Calculated properties

Formula  Symmetry  Case  observed  Theory  Remark  Result
CrAu4  I4/m, no. 87  +1% strain applied along the [100] axis  unstrained CrAu4 (Au4X structure, I4/m): ordered moment = 3.2 μB (for Cr, literature magnetic measurement)  DFT-PBE  -  DOS within ~0.2 eV of EF 0.496 states/eV per atom; spin polarization around the Fermi energy 28.54 %; maximum local spin moment 3.562 μ_B; energy difference ΔE with respect to the unstrained lattice 0.335 meV/atom; applied uniaxial stress (σ > 0 for tension) 0.691 GPa
AgIn2Sn2  I4mm  -2.25% biaxial strain in the (001) plane  -  revPBE  -  DOS within ~0.2 eV of EF 0.450 states/eV per atom
YScAlN3  Imm2, no. 44  (001)-plane biaxial strain: +2.4%  -  DFT-r2SCAN  -  directionally averaged hole effective mass (harmonic mean) 0.469 m₀; energy difference ΔE with respect to the unstrained lattice 17.34 meV/atom; direction-averaged in-plane stress σip (positive for tension) 9.883 GPa
AlBN2  P-4m2, no. 115  (110)-plane biaxial strain: +1%  -  DFT-HSE06  -  computed band-gap energy 4.4 eV
Sn2GeSiO8  Cmmm, no. 65  -  -  DFT-r2SCAN  -  computed smallest valence-to-conduction band gap at the same k-point 2.168 eV
As2S3  C2/m  -  As2S3 (amorphous): optical gap = 2.3 eV (absorption edge, glass)  DFT-HSE06  -  computed band-gap energy 1.4 eV
BaNa2S2  P-3m1  -  -  DFT (LDA)  without LO-TO splitting  highest-frequency Γ mode without LO–TO splitting 229 cm⁻¹
BiSbSTe2  Pm  +0.75% biaxial strain in the (001) plane  -  PBEsol+D3  doubtful: the gap is so narrow that the bands may be crossed or inverted  computed smallest valence-to-conduction band gap at the same k-point 0.222 eV
WSSe  -  isolated sheet  -  HSEsol  doubtful  ionization energy 6.2 eV
HgZnS2  P3m1, no. 156  biaxially strained by -3% in the (0001) plane, cell otherwise fixed  -  DFT (LDA)  -  mean nearest-neighbour (NN) spacing 2.324 Å; minimum first-shell coordination distance d_min of Hg 2.408 Å; longest center-to-vertex distance in the Hg coordination polyhedron 2.476 Å
CrTiCN  P4/mmm, no. 123  -2% strain applied along the [100] axis  -  DFT (LDA)  not the ground state  DOS within ~0.2 eV of EF 0.843 states/eV per atom; average electron speed at the Fermi level 3.001 10⁵ m/s; spin polarization around the Fermi energy 40.53 %; maximum local spin moment 1.252 μ_B; energy difference ΔE with respect to the unstrained lattice 4.443 meV/atom; applied uniaxial stress (σ > 0 for tension) -7.665 GPa
wurtzite aluminium nitride  P63mc, no. 186  +1% strain applied along the [0001] axis  unstrained AlN (wurtzite, P63mc): band gap = 6.02 eV (298 K)  GW (G0W0@PBEsol)  -  computed band-gap energy 5.8 eV
Pd  Fm-3m  -  bulk modulus = 187 GPa (fcc, 298 K, annealed)  DFT-PBEsol  -  bulk modulus K 204 GPa
Pb2SiSe4  P21/c, no. 14  +1% strain applied along the [001] axis  -  DFT-r2SCAN  -  longest center-to-vertex distance in the Se coordination polyhedron 2.290 Å; average transverse strain -0.370 %
Cu3SbS4  I-43m, no. 217  -  Cu3SbS4 (I-42m): formation enthalpy = -248 kJ/mol (powder, 298 K, EMF)  DFT-r2SCAN  -  enthalpy of formation 0.2 eV/atom
PbSi2C2Sn  Imm2, no. 44  -  -  DFT-PBEsol  -  V/N 17 Å³ per atom